Calculations on tetragonal Tl2MnGeTe4 in I-42m with DFT (r2SCAN) yield a volume of 32.2 Å³ per atom. Experiment gives Tl2MnGeTe4 (I-42m) a volume of 30.70 Å³/atom (175 K, diffraction).